When ZrAl3 (I4/mmm) is measured, the Young's modulus is 196 GPa (tetragonal), the C11 is 208.8 GPa (295 K), the C12 is 70.5 GPa (295 K), the C13 is 49.1 GPa (295 K) and the C33 is 208.3 GPa (295 K). According to PET-OMat-S (machine-learned potential), tetragonal zirconium trialuminide has a G_VRH of 76.05 GPa, an aggregate Young's modulus Y (VRH) of 182.2 GPa, a C11 of 191.6 GPa, a C12 of 55.22 GPa, a C13 of 56.00 GPa and a C33 of 186.8 GPa. Experiment gives SnO2 (P42/mnm) a shear modulus of 101.67 GPa (rutile, 298 K, Hill average from single-crystal constants, ultrasonic pulse), a Young's modulus of 233 GPa, a C11 of 261.7 GPa (single crystal), a C12 of 177.2 GPa (single crystal), a C13 of 155.5 GPa (single crystal) and a C33 of 449.6 GPa (cassiterite (rutile structure), 298 K). According to DFT (PBE), rutile tin dioxide (P4_2/mnm) has a G_VRH of 84.04 GPa, an aggregate Young's modulus Y (VRH) of 216.7 GPa, a C11 of 208.9 GPa, a C12 of 139.8 GPa, a C13 of 127.2 GPa and a C33 of 374.5 GPa. As measured, Ti (P63/mmc) has a shear modulus of 43 GPa (approximate) and a Young's modulus of 106 GPa (99.8-99.9% pure). According to GFN1-xTB (tight binding), fcc titanium has a G_VRH of 60.68 GPa, an aggregate Young's modulus Y (VRH) of 160.6 GPa and an energy relative to hcp of -11.85 meV per atom. According to rigid-ion Morse (force field), SrCaZr2O6 (strontium calcium zirconium oxide) (P4/mmm) has a G_VRH of 98.66 GPa, an aggregate Young's modulus Y (VRH) of 251.0 GPa, a C11 of 415.0 GPa, a C12 of 68.61 GPa, a C13 of 67.57 GPa and a C33 of 415.6 GPa. According to CHGNet 0.3.0 (machine-learned potential), Hf2TiMoO8 (hafnium titanium molybdenum oxide) (P2) has a G_VRH of 32.21 GPa, an aggregate Young's modulus Y (VRH) of 89.93 GPa, a Poisson's ratio (Voigt–Reuss–Hill average) of 0.396, a vL (polycrystal) of 5.362 km s⁻¹, a polycrystalline shear wave velocity of 2.226 km s⁻¹ and a Debye temperature from elastic constants of 315.8 K. According to MACE-MPA-0 (machine-learned potential), Cd3CS (Pmmm) (remark: doubtful: it relaxed to a cell whose proportions differ from the given one's by over 8%) has a G_VRH of 10.80 GPa and an aggregate Young's modulus Y (VRH) of 30.45 GPa. According to MACE-MPA-0+D3(BJ) (machine-learned potential), O4 Sb1 Ta1 (Cmmm) has a G_VRH of 50.20 GPa, an aggregate Young's modulus Y (VRH) of 136.1 GPa, a Poisson's ratio (Voigt–Reuss–Hill average) of 0.356, a vL (polycrystal) of 5.533 km s⁻¹, a polycrystalline shear wave velocity of 2.617 km s⁻¹ and a Debye temperature from elastic constants of 365.1 K. At the MACE-MPA-0 (machine-learned potential) level, ordered Cd0.8Zn0.2O (I4/mmm) shows a G_VRH of 44.49 GPa, an aggregate Young's modulus Y (VRH) of 119.4 GPa, a C11 of 186.4 GPa, a C12 of 93.89 GPa, a C13 of 97.66 GPa and a C33 of 182.9 GPa. According to MACE-MPA-0 (machine-learned potential), MgCuP (magnesium copper phosphide) (Pnma) has a G_VRH of 43.76 GPa, an aggregate Young's modulus Y (VRH) of 114.4 GPa, a Poisson's ratio (Voigt–Reuss–Hill average) of 0.307, a vL (polycrystal) of 5.996 km s⁻¹, a polycrystalline shear wave velocity of 3.165 km s⁻¹ and a Debye temperature from elastic constants of 426.6 K. According to SevenNet-l3i5 (machine-learned potential), Cs1 P2 Sb1 (Fd-3m) has a G_VRH of 25.09 GPa, an aggregate Young's modulus Y (VRH) of 70.87 GPa, a C11 of 154.3 GPa, a C12 of 124.5 GPa and a C44 of 35.57 GPa. At the PET-OMAD-S+D3(BJ) (machine-learned potential) level, Hg4 S1 Se1 Te2 (P1) shows a G_VRH of 10.61 GPa, an aggregate Young's modulus Y (VRH) of 27.08 GPa, a maximum zone-centre phonon frequency ω_max of the modelled cell of 276.0 1/cm and an E_rel (reference: Pm ordering, 46% unlike pairs) of 1.563 meV per atom. Measurements on Sn (tetragonal, I41/amd) find a Young's modulus of 49.9 GPa. Measurements on Sn (β, I41/amd) find a shear modulus of 18.4 GPa (293 K). According to GFN1-xTB (tight binding), fcc tin has a G_VRH of 64.87 GPa, an aggregate Young's modulus Y (VRH) of 174.5 GPa, a C11 of 223.5 GPa, a C12 of 170.3 GPa and a C44 of 116.1 GPa. At the SevenNet-0 (machine-learned potential) level, indium phosphate (P3_121) shows a G_VRH of 13.65 GPa, an aggregate Young's modulus Y (VRH) of 34.05 GPa, a C11 of 31.74 GPa, a C12 of 12.38 GPa, a C13 of 15.31 GPa and a C33 of 63.20 GPa. According to DFT (PBE), InAl2As3 (indium aluminum arsenide) (P3m1) has a G_VRH of 34.06 GPa, an aggregate Young's modulus Y (VRH) of 86.06 GPa, a C11 of 111.7 GPa, a C12 of 37.74 GPa and a C13 of 31.33 GPa. According to PET-MAD-S 1.6 (machine-learned potential), SiGe5 (P21) has a G_VRH of 45.32 GPa, an aggregate Young's modulus Y (VRH) of 108.7 GPa, a Poisson's ratio (Voigt–Reuss–Hill average) of 0.199, an empirically predicted hardness HV of 6.843 GPa, a vL (polycrystal) of 4.761 km s⁻¹ and a polycrystalline shear wave velocity of 2.919 km s⁻¹. As measured, GaP (F-43m) has a shear modulus of 56.5 GPa, a Young's modulus of 140 GPa, a C11 of 140.5 GPa (quoted from Yogurtcu et al. 1981), a C12 of 62.03 GPa (zinc blende, 300 K) and a C44 of 70.33 GPa (single crystal, 300 K). At the DFT (PBEsol) level, gallium phosphide shows a G_VRH of 53.22 GPa, an aggregate Young's modulus Y (VRH) of 132.0 GPa, a C11 of 134.4 GPa, a C12 of 59.59 GPa and a C44 of 67.39 GPa.